[WC] WTaCo₈Al₂ (space group P3m1): electronic density of states near the Fermi level (within about 0.4 eV) = 1.257 states/eV per atom, spin polarization P close to the Fermi level = -5.67 %, maximum local spin moment = 0.545 Bohr magnetons
[r2SCAN+rVV10] H₂MnO₂ (space group C2/m), -3% (001) biaxial strain: net spin moment = 0.00 μ_B/atom
[DFT-r2SCAN] Ag₃InSnBi (space group R3) (remark: doubtful): electronic density of states near the Fermi level (within about 0.2 eV) = 0.285 states/eV per atom
[MACE-MPA-0 (machine-learned potential)] NiAu₅In₂ (space group Pmm2): lowest q = 0 optical phonon frequency ν_opt (minus sign if imaginary) = 35.87 cm-1
[DFT-PBEsol] CdMnTe₂ (space group Cm), +2% (001) biaxial strain: maximum local spin moment = 4.148 Bohr magnetons, energy difference ΔE with respect to the unstrained lattice = 5.089 meV atom⁻¹, mean in-plane stress σ∥ (positive = tensile) = 1.307 GPa
[DFT-PBEsol] Ti₂Al₅ (space group R-3m): V/N = 16.4 Å³ per atom
[DFT-r2SCAN] stannite Cu₂CdSnS₄, ε_[110] = +1%, uniaxial: energy difference ΔE with respect to the unstrained lattice = 0.457 meV atom⁻¹, σ_uniaxial (tensile > 0) = 0.757 GPa
[DFT-PBEsol] HfSn₂ (space group Cmcm), shear strain of +3% between the [001] and [010] directions: reflectance at 589 nm = 58.70 %, refractive index at a wavelength of 589 nm = 4.052, 589 nm extinction coefficient = 3.704, refractive index at a wavelength of 193 nm = 0.888, 193 nm extinction coefficient = 2.821
[LAK] Pb₃Zn₂S₅ (space group I-4m2): calculated lowest direct bandgap = 1.175 eV
[v2-sregTM] Ca₄Ni₄Pb (space group C2/m): electronic density of states near the Fermi level (within about 0.2 eV) = 0.637 states/eV per atom
[DFT-PBEsol] YPd₂Zn (space group Pmma): electronic density of states near the Fermi level (within about 0.2 eV) = 0.478 states/eV per atom
[HSEsol] Ca3SiO (space group Pnma): calculated bandgap = 0.59 eV; vs measured: band gap 0.87 eV (powder, diffuse reflectance)